Calculated properties

PW91 gives Cu1 Ru1 Ti2 (P4/mmm) a density of states within about 0.2 eV of the Fermi level of 0.988 states/eV per atom and a mean Fermi velocity of 2.598 10⁵ m/s.
r²SCAN gives Mo1 N1 Ti1 (P3m1) (lattice parameters set to TiMoC values) a resistivity times mean free path, ρλ (in the basal plane) of 10.79 10⁻¹⁶ Ω m² and a resistivity times mean free path, ρλ (along c) of 9.791 10⁻¹⁶ Ω m².
GGA-PBEsol gives ordered Ga<sub>0.5</sub>Al<sub>0.5</sub>N (R-3m) (uniaxial [0001] strain of -0.8%) a transverse speed of sound in a polycrystal of 5.591 km/s and an elastic Debye temperature of 891.4 K.
SevenNet-l3i5 (machine-learned potential) predicts that ordered In<sub>0.5</sub>Al<sub>0.5</sub>N (P3m1) (ε<sub>biax</sub> = -0.8% in the (0001) plane) has a volume of 13 Å³ per atom.
GGA-PBE predicts that Ti (P6/mmm) (+1.5% shear strain between [11-20] and [0001]) has a density of states within about 0.2 eV of the Fermi level of 0.972 states/eV per atom, a mean Fermi velocity of 2.148 10⁵ m/s, an energy relative to the unstrained cell of 0.662 meV/atom and a shear stress of 0.815 GPa.
SevenNet-0 (machine-learned potential) gives Al2 Ru1 Ti1 (F-43m) a lowest optical phonon at the zone centre (negative if imaginary) of -25.56 cm⁻¹.
PET-OMat-S (machine-learned potential) predicts that HfTi3Al2C2 (P3m1) has a volume of 15 Å³ per atom.
GGA-PBEsol predicts that Br1 Li1 O3 (R3m) has a volume of 16 Å³ per atom.
PET-OMAD-S+D3(BJ) (machine-learned potential) predicts that rock-salt sodium fluoride (Fm-3m) (uniaxial [111] strain of +2%) has a volume of 12 Å³ per atom. As measured, unstrained NaF (Fm-3m) has a volume of 12.44 Å³/atom (303 K, diffraction).
PET-MAD-S 1.6 (machine-learned potential) gives magnesite (magnesium carbonate) (R-3c) (at 9 GPa) a mean lattice thermal conductivity at 300 K of 25.03 W/(m K), a lattice thermal conductivity across the c axis at 300 K of 24.37 W/(m K), a lattice thermal conductivity along the c axis at 300 K of 26.35 W/(m K) and a mean lattice thermal conductivity at 300 K with a single isotope of each element of 25.60 W/(m K). In the lab, MgCO3 (R-3c) at ambient pressure shows a thermal conductivity of 7.32 W/(m K) (polycrystal, 99% dense, 308 K, steady state). In the lab, MgCO3 (magnesite, R-3c) at ambient pressure shows a thermal conductivity of 5.83 W/(m K).
GGA-PBE gives rock-salt sodium iodide (at 2 GPa) an elastic constant C44 of 7.53 GPa, a Poisson's ratio (Hill average) of 0.300, a longitudinal speed of sound in a polycrystal of 3.135 km/s, a transverse speed of sound in a polycrystal of 1.676 km/s and an elastic Debye temperature of 176.6 K. Experiment gives NaI (Fm-3m) at ambient pressure a Poisson's ratio of 0.27 (polycrystal, 298 K), a longitudinal speed of sound of 2.72 km/s (298 K) and a Debye temperature of 164 K (calorimetric, near 0 K, from T^3 law). Experiment gives NaI (NaCl structure, Fm-3m) at ambient pressure a transverse speed of sound of 1.518 km/s (polycrystal, derived from elastic constants and density, VRH average). Experiment gives NaI (NaCl type, Fm-3m) at ambient pressure a C44 of 7.42 GPa (single crystal, 298 K).
GGA-PBEsol predicts that C2 Ta1 W1 (Imm2) has a resistivity at 300 K of 31 μΩ cm.
r²SCAN+D4 gives silver indium selenide (AgInSe<sub>2</sub>) (R-3m) a volume of 22 Å³ per atom. Measurements on AgInSe2 (I-42d) find a volume of 27.27 Å³/atom (diffraction).
DFT-LDA gives Ag1 Pd3 (Pm-3m) a volume of 15 Å³ per atom.
GGA-PBEsol gives Sr2N (R-3m) (on the lattice of Ca2N) a density of states within about 0.2 eV of the Fermi level of 0.359 states/eV per atom, a mean Fermi velocity of 4.139 10⁵ m/s, a Drude plasma energy (mean over directions) of 2.728 eV, a Drude plasma energy (in the basal plane) of 3.139 eV, a Drude plasma energy (along c) of 1.617 eV and a resistivity times mean free path, ρλ (mean over directions) of 29.09 10⁻¹⁶ Ω m².
GGA-PBEsol gives Ag2 In1 Mg1 (Fm-3m) (remark: without LO-TO splitting) a highest zone-center phonon frequency of 207 cm⁻¹.
HSE06@PBE gives Na8 O3 S1 (Pm-3m) a theoretical band gap of 3.3 eV.
PET-OMat-S (machine-learned potential) gives Ge1 Nb1 Si3 W1 (P4mm) a lowest optical phonon at the zone centre (negative if imaginary) of 130.0 cm⁻¹.
AM05 predicts that antiperovskite Ni<sub>3</sub>InN has a volume of 11 Å³ per atom.
PET-OMat-S (machine-learned potential) gives half-Heusler HfNiSi a lowest optical phonon at the zone centre (negative if imaginary) of 241.6 cm⁻¹, a mean lattice thermal conductivity at 300 K of 31.86 W/(m K) and a mean lattice thermal conductivity at 300 K with a single isotope of each element of 32.47 W/(m K).
GGA-PBEsol predicts that O3-lithium cobalt oxide (ε<sub>biax</sub> = +2.4% in the (0001) plane) has a volume of 8 Å³ per atom. Measurements on unstrained LiCoO2 (R-3m) find a volume of 8.06 Å³/atom (diffraction).
GGA-PBEsol predicts that C4 Si3 Ti1 (P-4m2) (ε<sub>biax</sub> = -2% in the (001) plane) has a strain normal to the (001) plane of 1.564 %.
GGA-PBEsol predicts that hcp Hf (P63/mmc) (remark: doubtful) has a mean Fermi velocity of 3.696 10⁵ m/s.
GGA-PBEsol predicts that niobium nitride (NbN) (P6<sub>3</sub>mc) has a longitudinal speed of sound in a polycrystal of 6.695 km/s, a transverse speed of sound in a polycrystal of 2.686 km/s and an elastic Debye temperature of 386.7 K. Experiment gives NbN (hexagonal epsilon-NbN, P63/mmc) a longitudinal speed of sound of 8.77 km/s (ceramic, 300 K, ultrasonic interferometry) and a transverse speed of sound of 4.91 km/s (ceramic, 300 K, ultrasonic interferometry). Experiment gives NbN (phase not stated) a Debye temperature of 309 K.